Calculated properties

Compound, Space group, Case, expt., Functional, Remark, Maximum zone-center phonon frequency (no LO-TO splitting) [cm-1]
Mg2SiO4, Fd-3m, at 5 GPa, Mg2SiO4 (Fd-3m) at ambient pressure: highest zone-centre phonon = 834 cm⁻¹ (Raman), PBEsol, without LO-TO splitting, 834